Computed values

When LaSbSe in Pnma is calculated with vdW-DF3-opt2, the V/N is 28.3 Å³ per atom. We ran r2SCAN on CsFe4Sb12 in Im-3 and found that its V/N is 23.9 Å³ per atom. When MnO in Pm is calculated with r2SCAN+U, the V/N is 12.9 Å³ per atom. As measured, MnO (Fm-3m) has a volume of 10.97 Å³/atom (diffraction). When ScZrSi2 in Pmn2_1 is calculated with r2SCAN, the V/N is 17.8 Å³ per atom. When CaNH in Pnma is calculated with PBE, the V/N is 12.0 Å³ per atom. When TiNS4 in P-1 is calculated with r2SCAN+rVV10, the V/N is 21.8 Å³ per atom. When AgMg2AlS4 in Pnma is calculated with HSEsol, the V/N is 22.0 Å³ per atom. We ran r2SCANh on NaBiO2 in C2/c and found that its V/N is 15.5 Å³ per atom. Measurements on it find a volume of 15.60 Å³/atom (diffraction). When Eu2SnSb2H2 in P-4m2 is calculated with PBE, the V/N is 23.8 Å³ per atom. We ran r2SCAN on NaAgI2 in Cmmm and found that its V/N is 31.3 Å³ per atom. We ran r2SCAN+rVV10 on half-Heusler GdPdBi and found that its V/N is 25.0 Å³ per atom. When Na3W2Mo2O12 in P4/mmm is calculated with r2SCAN, the V/N is 12.0 Å³ per atom. When AgAuTe2 in P-3m1 is calculated with r2SCAN+rVV10, the V/N is 24.5 Å³ per atom. We ran r2SCAN+rVV10 on Rb2Fe3Te4 in Ibam and found that its V/N is 30.2 Å³ per atom. We ran r2SCAN+rVV10 on Ta2BBr2 in P-3m1 and found that its V/N is 18.8 Å³ per atom. When CdGa2GeAs4 in I-42m is calculated with r2SCAN+rVV10, the V/N is 23.7 Å³ per atom.